DFT results

[DFT-LDA] zinc-blende Si0.5Ge0.5: calculated smallest direct gap = 2.132 eV
[B3PW91] Cu3TeS3Cl [R3m], +1% biaxial strain in the (0001) plane: calculated smallest direct gap = 1.914 eV
[HSE06@PBE] As2Se3 [C2/m], +1% biaxial strain in the (100) plane: calculated smallest direct gap = 1.083 eV; vs measured: unstrained As2Se3 (phase not stated): smallest direct gap 2.2 eV (single crystal, optical absorption and photoconduction)
[HSE06@PBE] Na3S3SbSe [R3m]: calculated smallest direct gap = 2.826 eV
[GGA-PBE] Hf2S6Zr [R-3], +2.25% biaxial strain in the (0001) plane, other dimensions held: calculated smallest direct gap = 1.580 eV
[PBE+D3] Cs2LiBiBr6 [Fm-3m], +0.5% uniaxial strain along [111]: calculated smallest direct gap = 3.063 eV
[GGA-PBE] B2InN3, two-dimensional crystal, +1.5% uniaxial strain in its plane, at right angles to a shortest lattice vector: calculated smallest direct gap = 3.122 eV
[GGA-PBEsol] ordered Sn0.5Si0.5O2 [I4_1md], +2.4% biaxial strain in the (001) plane, other dimensions held: calculated smallest direct gap = 1.988 eV
[HSEsol] CdMg2Te5Zn2 [Imm2]: calculated smallest direct gap = 2.198 eV
[PBE+D3] Cd2IP [R3m], -1% biaxial strain in the (0001) plane (remark: doubtful: the gap is so narrow that the bands may be crossed or inverted): calculated smallest direct gap = 0.033 eV
[HSE06@PBE] AlGaN2 [P3m1], -1% biaxial strain in the (11-20) plane: calculated smallest direct gap = 4.324 eV
[HSE] Cl6KPb2Rb [P4/mmm]: calculated smallest direct gap = 2.344 eV
[HSE06@PBE] cubic potassium hexabromoselenate [Fm-3m]: calculated smallest direct gap = 2.799 eV
[GW (G0W0 from PBE)] Ga2AlAs3 [P3m1]: calculated smallest direct gap = 1.761 eV
[HSE06@PBE] BaO2SeZr [P4/mmm], at 5 GPa: calculated smallest direct gap = 3.227 eV
[GW (G0W0 from PBE)] Mo2S2SeTe [P3m1]: calculated smallest direct gap = 1.578 eV
[HSE06@PBE] Ge2N4Si [Fd-3m]: calculated smallest direct gap = 2.918 eV
[SCAN] GaIn3P3Sb [Pmm2] (remark: doubtful: the gap is so narrow that the bands may be crossed or inverted): calculated smallest direct gap = 0.070 eV
[HSE06@PBE] ordered Sn0.5Ge0.5P [R3m]: calculated smallest direct gap = 1.521 eV
[GW (G0W0 from PBE)] GaInS3 [R32]: calculated smallest direct gap = 1.350 eV; vs measured: GaInS3 (P61): band gap 2.73 eV (imaging spectroscopic ellipsometry)
[GGA-PBEsol] Ir2Pb2O7 [Fd-3m], +2% biaxial strain in the (111) plane, other dimensions held (remark: doubtful: the gap is so narrow that the bands may be crossed or inverted): calculated smallest direct gap = 0.356 eV
[HSE06@PBE] 4H-zinc sulfide, +1.6% biaxial strain in the (0001) plane, other dimensions held: calculated smallest direct gap = 3.265 eV; vs measured: unstrained ZnS (4H, P63mc): band gap 3.85 eV
[GW (G0W0 from PBEsol)] AuHO [Aem2]: calculated smallest direct gap = 1.110 eV
[GGA-PBEsol] rutile tin dioxide [P4_2/mnm], +2% uniaxial strain along [001], other dimensions held: calculated smallest direct gap = 0.604 eV; vs measured: unstrained SnO2 (rutile, P42/mnm): band gap 3.62 eV (298 K)